Simulation summary

FeCo4Pd2Pt3 (Pmm2, #25) by vdW-DF2 → magnetic moment 1.16 μ_B/atom
GdAu2Li (Fm-3m, #225) by TASK → magnetic moment 2.02 μ_B/atom
NaMnO2 (P-1) by GGA-PBEsol → magnetic moment 0.00 μ_B/atom
PuOs2 (P63/mmc), +2.25% shear strain between [1-100] and [11-20] by r²SCAN → magnetic moment 1.36 μ_B/atom
ScMnPb (Pnma, #62) by GGA-PBEsol → magnetic moment 0.00 μ_B/atom
Fe3Co3Ni (I4mm, #107), biaxially strained by +2.4% in the (110) plane, cell otherwise fixed by GGA-PBEsol → magnetic moment 1.86 μ_B/atom
CuTa2O6 (Cmmm, #65) by rMS-RPBEl → magnetic moment 0.11 μ_B/atom
Co2RuSi2 (R3m, #160) by HISS → magnetic moment 0.43 μ_B/atom
Cr3GaHfSe8 (R3m), spins 120° order by GGA-PBEsol → magnetic moment 0.00 μ_B/atom
RuVCoGa (F-43m, #216) by GGA-PBEsol → magnetic moment 0.24 μ_B/atom [experiment: RuVCoGa (alloy, Pm-3m): saturation moment per atom 0.21 μB (5 K, VSM magnetisation isotherm up to 40 kOe)]
VTe2 (P-6m2, #187), ferromagnetic by rev-vdW-DF2 → magnetic moment 0.30 μ_B/atom
MoRuIrO6 (P3m1, #156) by GGA-PBEsol → magnetic moment 0.21 μ_B/atom
CePt2Zn3 (P6/mmm) by PBEsol+SOC → magnetic moment 0.05 μ_B/atom
NdIrSb (I41md, #109) by HSE → magnetic moment 1.06 μ_B/atom
BaMnSb2O8 (C2/m, #12), 120-degree spiral spin configuration by GGA-PBEsol → magnetic moment 0.00 μ_B/atom
CoNi3 (Pmmn) by r²SCAN → magnetic moment 1.01 μ_B/atom [experiment: Co0.25Ni0.75 (alloy, fcc, Fm-3m): saturation moment per atom 0.876 μB (298 K)]
CsReCl6 (R-3m, #166) by TASK → magnetic moment 0.25 μ_B/atom
UCuP2 (P4/nmm) by OFR2 → magnetic moment 0.55 μ_B/atom [experiment: UCuP2 (I4/mmm): net moment 0.245 μB/atom (by magnetic measurements, on a single crystal)]
Cr2AlN (P63/mmc, #194) by AM05 → magnetic moment 0.63 μ_B/atom
CrPd5P (P4/mmm, #123) by OFR2 → magnetic moment 0.50 μ_B/atom
Ti2V2SSe7 (P3m1, #156) by rev-vdW-DF2 → magnetic moment 0.14 μ_B/atom
Co2CuIn4 (C2/m, #12), keeping the Co2CuAl4 lattice by GGA-PBEsol → magnetic moment 0.17 μ_B/atom
Pt2FePd (Imm2, #44), keeping the Pt2FeCo lattice by HSEsol → magnetic moment 1.10 μ_B/atom
CrMoN2 (P4/mmm, #123) by HSE03 (remark: doubtful: the run may have ended in a false, metastable or unconverged electronic or spin state) → magnetic moment 0.32 μ_B/atom
PtNi4 (I4/mmm, #139), ferromagnetic by PBEsol+SOC → magnetic moment 0.53 μ_B/atom
NaVS2 (R3m), -1% uniaxial strain along [11-20] by DFT-LDA (remark: not the ground state) → magnetic moment 0.50 μ_B/atom
FeCu12In3 (P4/mmm, #123), keeping the FePt12In3 lattice by HSE → magnetic moment 0.20 μ_B/atom
half-Heusler VCoSb, magnetic configuration: parallel by HSE → magnetic moment 0.33 μ_B/atom [experiment: VCoSb (C1_b half-Heusler, F-43m): saturation moment per atom 0.06 μB]
ErIrSi3 (I4mm, #107), -1.6% strain applied along the [001] axis by r²SCAN → magnetic moment 0.52 μ_B/atom
alpha-O, at p = 4.5 GPa by vdW-DF-cx → magnetic moment 1.00 μ_B/atom
CdCo3O4 (R-3m, #166) by GGA-PBEsol → magnetic moment 0.00 μ_B/atom
Zn2Co2CuO5 (Amm2, #38) by r²SCAN → magnetic moment 0.46 μ_B/atom